When SrLaGaO4 (space group I4mm) is calculated with r²SCAN, the calculated band gap is 3.75 eV. When the (100) surface of Fe4Ni5 (space group I4/mmm) (3.8 Å film) is calculated with PBEsol, the density of states within about 0.2 eV of the Fermi level is 1.172 states/eV per atom, the spin polarisation near the Fermi level is -63.17 % and the largest spin moment on one atom is 2.910 μB. When the (1 0 0) surface plane of GaAl4As3Sb2 (space group I-4m2) (film thickness 6.2 Å) is calculated with r2SCAN+D3(BJ)-ATM+SOC (remark: doubtful: it includes the strain energy of another functional's geometry), the surface energy is 0.86 J/m². We ran HSE06 on the (1 0 0) surface plane of Nb4SiBi2 (space group I4/mcm) (film thickness 10.5 Å) and found that its calculated band gap is 0.00 eV. When a Ti-for-Zr substitution (Ti_{Zr}) in ZrAg2 (space group I4/mmm) (1 of 9 replaced) is calculated with PBEsol, the density of states within about 0.4 eV of the Fermi level is 0.550 states/eV per atom, the spin polarisation near the Fermi level is 3.97 %, the net spin moment of the cell is 0.515 μB and the largest spin moment on one atom is 0.647 μB. When an In-for-Ga substitution (In_{Ga}) in CsGaS3 (space group P2_1/c) (1 of 8 replaced) is calculated with r2SCAN+rVV10, the calculated widest gap near the Fermi level is 2.807 eV and the calculated gap between filled and empty levels is 2.807 eV. When undoped CsGaS3 (P21/c) is measured, the band gap is 2.78 eV (powder, optical absorption edge). We ran HSE06 on the (100) surface of Cs2PtF4Cl2 (space group I4/mmm) (13.9 Å film) and found that its ionization potential is 7.82 eV. When a Nb-for-Si substitution (Nb_{Si}) in CdI2-type SiS2 (space group P-3m1) (with 6.25% niobium) is calculated with PBEsol+DMFT, the largest lasting moment of a d shell in the paramagnet is 0.735 μB and the largest instantaneous moment of a d shell is 1.681 μB. We ran HSE06 on Bi substituting for Nb in NbPt2 (space group Immm) (1 in 9) and found that its substitution energy is 3.28 eV. When ScPtIn2 (space group Cmcm) is calculated with r2SCAN+SOC, the density of states within about 0.2 eV of the Fermi level is 0.415 states/eV per atom. When Sn2SiGe (space group P6_3mc) is calculated with LDA, the density of states within about 0.4 eV of the Fermi level is 0.067 states/eV per atom. We ran rVV10 on ZrGeSSe3 (space group Cmc21) and found that its formation energy is -0.82 eV per atom. We ran HSE06 on NaLiO2 (space group P6_3/mmc) and found that its formation energy is -1.28 eV per atom. When rock-salt LaAs (space group Fm-3m) is calculated with HSE06 (remark: doubtful: the k-points may have missed a band edge, or a crossing of bands), the calculated band gap is 0.18 eV. When Cs2SnBr4I2 (space group I4/mmm) is calculated with PBEsol, the volume is 37.9 Å³ per atom. We ran PBEsol on Hf3ZrPd4Cu4In4 (space group P-43m) and found that its density of states within about 0.4 eV of the Fermi level is 0.408 states/eV per atom and its energy of mixing from ZrPdCuIn and HfPdCuIn in the F-43m structure is -0.453 meV/atom. We ran SevenNet-l3i5 (machine-learned potential) on the (100) surface of Fe6Ga2Al (space group C2/m) (3.9 Å film) (remark: doubtful: the cells may differ in a second way, such as a distortion that only some of them made, so their differences needn't come from the stated change) and found that its surface energy is 1.83 J/m². When Zr3SnO8 (space group I-42m) is calculated with HSE06, the volume is 11.3 Å³ per atom. We ran r²SCAN on a neutral vacant S site (Va_{S}) (next to 2 Sn and 1 W) in a sheet of TaW2SnS8 (36-atom supercell) and found that its density of states within about 0.4 eV of the Fermi level is 0.194 states/eV per atom. When the (100) surface of TaPt2Pd (space group Pmmn) (13.6 Å film) is calculated with HSE06, the work function is 4.95 eV. We ran PBEsol on RbBrF6 (space group R-3m) and found that its formation energy is -1.57 eV per atom. We ran PET-OMAD-S+D3(BJ) (machine-learned potential) on Al3As2Sb (space group Pmn21) and found that its volume is 24.1 Å³ per atom. We ran HSE06 on the (110) surface of RuCo2Al3 (space group P4/mmm) (4.1 Å film) (remark: doubtful) and found that its largest spin moment on one atom is 1.694 μB. We ran HSE06 on a Hf-for-Nb substitution (Hf_{Nb}) in NbCu2 (space group P6/mmm) (1 of 12 replaced) (remark: doubtful: it includes the strain energy of another functional's geometry) and found that its substitution energy is -0.56 eV.